crystal; symmetry; theory; volume per atom [A^3/atom]; observed
CmBO₃; #11; r2SCAN; 12.1; -
VCl₂; #15; r2SCAN+U; 21.9; -
Cs₂KLaF₆; #87; r2SCAN; 22.6; -
Tl₂SnCl₆; #225; HSEsol; 27.0; volume 27.53 Å³/atom (diffraction)